DFT results

Y$_{2}$TaCo$_{2}$ (Immm, #71); DFT (PBEsol); calculated energy gap: 0.00 eV
C$_{5}$BCl$_{2}$MnO$_{5}$ (Fdd2, #43), at 1 GPa; HSE06+D3; volume: 16.1 Å³ per atom; vs experiment: C5BCl2MnO5 (Fdd2) at ambient pressure: volume = 17.30 Å³/atom (173 K, diffraction)